{"compound": "La2PtO4", "space_group": "I4/mmm", "method": "PBEsol", "density [g/cm³]": 8.722, "mean distance to the nearest neighbour [Å]": 2.215, "mean distance from Pt to its 4 nearest neighbours [Å]": 2.017}
{"compound": "Ge2N2O", "space_group": "Cmc2_1", "expt.": "a = 9.312, b = 5.755, c = 5.105 Å (diffraction, on the paper's own axes)", "method": "LDA", "density [g/cm³]": 4.646, "mean distance to the nearest neighbour [Å]": 1.776, "lattice constant a [Å]": 9.264, "lattice constant b [Å]": 5.741, "lattice constant c [Å]": 5.088, "mean distance from Ge to its 4 nearest neighbours [Å]": 1.802}
{"compound": "Sn2S3Te", "space_group": "Ima2", "method": "PBE", "density [g/cm³]": 4.749, "mean distance to the nearest neighbour [Å]": 2.661, "lattice constant a [Å]": 7.912, "lattice constant b [Å]": 10.78, "lattice constant c [Å]": 7.562, "mean distance from Te to its 3 nearest neighbours [Å]": 2.918}
{"compound": "CsRbPdBiAs", "space_group": "Amm2", "method": "PBE", "density [g/cm³]": 5.372, "mean distance to the nearest neighbour [Å]": 3.002, "lattice constant a [Å]": 6.663, "lattice constant b [Å]": 7.318, "lattice constant c [Å]": 15.44, "mean distance from Cs to its 2 nearest neighbours [Å]": 3.757}
{"compound": "In2As3Sc3N8", "space_group": "Pm", "method": "r2SCAN", "density [g/cm³]": 4.798, "mean distance to the nearest neighbour [Å]": 1.974, "lattice constant a [Å]": 6.629, "lattice constant b [Å]": 3.224, "lattice constant c [Å]": 11.41, "β of the conventional cell [°]": 95.80}
{"compound": "Al3BN4", "space_group": "P-43m", "method": "PBE", "density [g/cm³]": 3.269, "mean distance to the nearest neighbour [Å]": 1.746, "lattice constant a [Å]": 4.218, "mean distance from B to its 4 nearest neighbours [Å]": 1.661, "mean distance from Al to its 4 nearest neighbours [Å]": 1.888}
{"compound": "CsRbZn2Br6", "space_group": "P-6m2", "method": "PBEsol", "density [g/cm³]": 4.562, "mean distance to the nearest neighbour [Å]": 2.826, "lattice constant a [Å]": 7.422, "lattice constant c [Å]": 6.322, "mean distance from Cs to its 12 nearest neighbours [Å]": 3.786, "mean distance from Rb to its 12 nearest neighbours [Å]": 3.785}
{"compound": "Hf2ZrTiO8", "space_group": "C222", "method": "r2SCAN", "density [g/cm³]": 6.460, "mean distance to the nearest neighbour [Å]": 2.005, "lattice constant a [Å]": 5.566, "lattice constant b [Å]": 10.34, "lattice constant c [Å]": 5.575, "mean distance from Ti to its 6 nearest neighbours [Å]": 1.985}